monoclinic ordered Ga0.5Al0.5As in Cm, No. 8, (010) facet, 10.1 Å film by PBE => IP 5.11 eV
tetragonal chromium orthoniobate in I-4m2, No. 119, (100) facet, 3.9 Å film by PBEsol => net magnetic moment μ 0.50 μB/atom
orthorhombic platinum monosilicide, (010) facet, 3.6 Å film by LDA (remark: doubtful) => electronic density of states near the Fermi level (within about 0.4 eV) 0.541 states/eV per atom
chalcopyrite silver aluminium diselenide, (110) facet, 6.3 Å film by PET-OMAD-S (machine-learned potential) => γ_surf 0.36 J m⁻²
Ti2Pd3 in Cmcm, (001) surface, 6.8 Å film by PBE (remark: doubtful: it includes the strain energy of another functional's geometry) => γ_surf 1.61 J m⁻²
zinc-blende CuCl in F-43m, (110) surface, 9.4 Å film by HSE06 => calculated minimum direct energy gap 2.741 eV [experimental value: bulk CuCl (zincblende, F-43m): band gap = 3.4 eV]
Mo4SSe7 in P3m1, As substituting for Se (site 7 of 7), 1 in 21 by PBE+D3(BJ) => calculated electronic gap between occupied and empty levels 0.000 eV
tetragonal rutile vanadium(IV) oxide, (100) facet, 6.9 Å film by LDA => net magnetic moment μ 0.32 μB/atom
InTe, (001) film, about 9 Å thick, with Zn for the outermost In by PBE => mean nearest-neighbor separation 2.857 Å, distance between the outermost atomic planes 5.941 Å, separation between a replacement atom and the closest atom in the rest of the thin film 2.743 Å
C15 TaV2 by r²SCAN => electronic density of states near the Fermi level (within about 0.4 eV) 0.991 states/eV per atom
ilmenite magnesium titanium trioxide by PBE => volume 10.6 Å³/atom [experimental value: volume = 10.25 Å³/atom (diffraction)]
monoclinic Br6IrTi in C2/c, No. 15 by LDA (remark: doubtful: it includes the strain energy of another functional's geometry) => enthalpy of formation -1.07 eV atom⁻¹
SnSi3Ge4 in R3m, neutral Ge vacancy (site 1 of 4), 32-atom cell, from the pure elements by PBEsol => defect formation energy 2.47 eV
orthorhombic NbO5Ta in Pmn21, No. 31, (100) facet, 9.6 Å film by PBE => IP 6.22 eV
tetragonal zirconium(IV) silicate in I-4m2, No. 119, (100) facet, 7.5 Å film by PBE => IP 5.80 eV
tetragonal AuCuIn8Mn2 in P422, No. 89 by MS2 (remark: not the ground state) => electronic density of states near the Fermi level (within about 0.4 eV) 0.558 states/eV per atom, DOS spin polarization near E_F -28.92 %, maximum local spin moment 3.662 μ_B
rhombohedral magnesium germanium nitride in R3m, No. 160, (11-20) facet, 6.4 Å film by r²SCAN => mean nearest-neighbor separation 1.843 Å, film thickness measured between the outermost atomic centers 5.229 Å, shortest interatomic contact 1.726 Å
CaMg2Bi2 in P-3m1, (0001) surface, 15.2 Å film by HSE06@PBE => EA 2.79 eV
alpha-anhydrous cadmium sulfate, (100) facet, 9.8 Å film by PBEsol => calculated minimum direct energy gap 3.331 eV
monoclinic AlGa3N3P in Cm, No. 8, (010) facet, 6.7 Å film by r2SCAN+rVV10 => EA 3.56 eV
tetragonal Al3CoCu2 in P4/mmm, No. 123, neutral Cu vacancy (VCu), 24-atom cell, from the pure elements by LDA (remark: doubtful: it includes the strain energy of another functional's geometry) => defect formation energy 0.46 eV
hexagonal AuGaMg in P-62m, No. 189, In replacing Au (InAu) (next to 6 Ga and 3 Mg), 16.7% In by r²SCAN => electronic density of states near the Fermi level (within about 0.4 eV) 0.330 states/eV per atom
trigonal C5GeSi5Sn in P3m1, No. 156, Sb replacing Si (SbSi) (site 1 of 5), 1 in 15 by PBEsol => electronic density of states near the Fermi level (within about 0.4 eV) 0.188 states/eV per atom
TiPdGe in P-62m, (10-10) surface, 9.5 Å film by PBEsol => γ_surf 2.04 J m⁻²
ThCr2Si2-type BaPd2As2 in I4/mmm, (100) surface, 6.7 Å film by PBEsol => mean nearest-neighbor separation 2.647 Å, film thickness measured between the outermost atomic centers 4.601 Å, shortest interatomic contact 2.450 Å
HfNi4As2, (001) film, about 8 Å thick (on the ordered crystal's own axes) by r2SCAN+rVV10 => calculated band gap 0.00 eV
orthorhombic LuO7Sc2Ta in C2221, No. 20 by WC (remark: doubtful: it includes the strain energy of another functional's geometry) => enthalpy of formation -3.60 eV atom⁻¹
2H-MoTe2 in P63/mmc, sheet, 2 layers by rev-vdW-DF2 => calculated band gap 0.99 eV [experimental value: MoTe2 (P63/mmc): optical gap = 1.1 eV (nanostructure, 1 layer, absorption spectrum)]
orthorhombic ordered Sr0.5Ca0.5CAs2 in Pmmm, No. 47 by r²SCAN => electronic density of states near the Fermi level (within about 0.4 eV) 0.136 states/eV per atom
tetragonal InLiO in P4/mmm, No. 123, (110) facet, 10.7 Å film by PBE => WF 4.04 eV
Cr2In in I4/mmm, (110) surface, 8.5 Å film by r²SCAN => WF 4.73 eV
cubic triiron silicide in Pm-3m, No. 221, (111) facet, 4.1 Å film by SevenNet-0 (machine-learned potential) => γ_surf 1.79 J m⁻²